First-principles data

Q: What does r2SCAN+U give for CsMgVF6 (Imma)?
A: The theoretical energy gap is 1.95 eV.

Q: What does HSE06 give for WSeS (tungsten sulfide selenide) (P-3m1, #164)?
A: The theoretical energy gap is 1.33 eV.
When WSeS (P3m1) is measured, the optical gap is 1.89 eV (film, 1 layer, 4 K, reflectance contrast and photoluminescence).

Q: What does HSE06+D3 give for LiSnF3 (R-3)?
A: The theoretical energy gap is 4.95 eV.

Task: estimate the HSE06 result for ZrI2 (zirconium(II) iodide) (R-3, #148).
Answer: theoretical energy gap 0.80 eV
As measured, ZrI2 (α (β-MoTe2 type), P21/m) has a band gap of 0.1 eV (approximate, electrical).

Q: What does r2SCAN give for Al2Fe4SiW (P4/mmm, #123)?
A: The theoretical energy gap is 0.00 eV.

Task: estimate the r2SCAN+rVV10 result for Rb2WO4 (dirubidium tungstate) (C2/m, #12).
Answer: theoretical energy gap 5.24 eV

Task: estimate the r2SCAN result for Ca3Hf3O12Y2 (P1, #1).
Answer: theoretical energy gap 4.96 eV

Q: What does HSE06 give for CsInSn2Te6 (P-31m, #162)?
A: The theoretical energy gap is 0.44 eV.

Task: estimate the HSE06 result for F6LuNaTl2 (C2/m, #12).
Answer: theoretical energy gap 5.54 eV

Task: estimate the HSE06 result for CsHfKO3 (Cmcm, #63).
Answer: theoretical energy gap 5.11 eV

Q: What does r2SCAN give for SrEuNb2O6 (Imm2)?
A: The theoretical energy gap is 0.00 eV.

Q: What does HSE06 give for CaAgBi (P63/mmc)?
A: The theoretical energy gap is 0.00 eV.

Q: What does GW (G0W0@r2SCAN) give for palmierite-type Ba3Nb2O8 (R-3m) (start: r²SCAN)?
A: The theoretical energy gap is 6.63 eV.

Task: estimate the r2SCAN result for B2CoGdIr2 (P6222, #180).
Answer: theoretical energy gap 0.00 eV

Q: What does PBE give for Hf2InPd2Sb (I-42d, #122)?
A: The theoretical energy gap is 0.36 eV.

Q: What does HSE06 with spin-orbit coupling give for Cu2PbS2 (I4/mmm, #139)?
A: The theoretical energy gap is 0.49 eV.